Calculated properties

We ran GGA-PBEsol on Mg2TiO4 (space group C2/m) (remark: without LO-TO splitting) and found that its top optical phonon is 726 cm⁻¹. As measured, Mg2TiO4 (alloy, Fd-3m) has a highest zone-centre phonon of 728 cm⁻¹ (Raman spectroscopy).
We ran HSE on Mg3 Mo1 N4 (space group Pmn21, No. 31) and found that its calculated smallest direct gap is 4.408 eV.
When Zn4SSeTe2 (space group P-42m) is calculated with LDA (remark: doubtful: it includes the strain energy of another functional's geometry), the energy of formation is -0.53 eV per atom.
We ran Tersoff (force field) on ordered Si0.3Ge0.7 (space group R3m, No. 160) (under biaxial strain of -2% in the (0001) plane) and found that its energy relative to the unstrained cell is 10.93 meV/atom and its mean in-plane stress, positive in tension is -4.126 GPa.
When ordered Mg0.5Cd0.5O (space group R-3m, No. 166) is calculated with GGA-PBEsol, the calculated band gap is 1.40 eV.
When ordered Cd0.25Hg0.75Te (space group P-43m, No. 215) is calculated with MGGAC, the calculated band gap is 0.81 eV.
When RhCuAl4 (space group R-3m) is calculated with GGA-PBEsol, the resistivity at 300 K is 8.7 μΩ cm.
When C2 Hf3 N2 Ti1 (space group P-6m2, No. 187) is calculated with SevenNet-l3i5 (machine-learned potential), the lowest optical phonon at the zone centre (negative if imaginary) is 79.73 cm⁻¹.
When Al1 O8 Sc1 Ta2 (space group Cmmm, No. 65) is calculated with GW (G₀W₀@PBE), the calculated smallest direct gap is 3.981 eV.
When Co2 Ge2 Sr1 (space group I4/mmm, No. 139) is calculated with LAK, the density of states within about 0.2 eV of the Fermi level is 0.331 states/eV per atom.
When Hf2MnRu (space group Fm-3m) is calculated with LDA, the volume is 15.4 Å³ per atom.
We ran r2SCAN-L on Ge1 In2 S1 (space group R-3m, No. 166) (in the In2SiS lattice) and found that its density of states within about 0.2 eV of the Fermi level is 0.403 states/eV per atom and its mean Fermi velocity is 7.740 10⁵ m/s.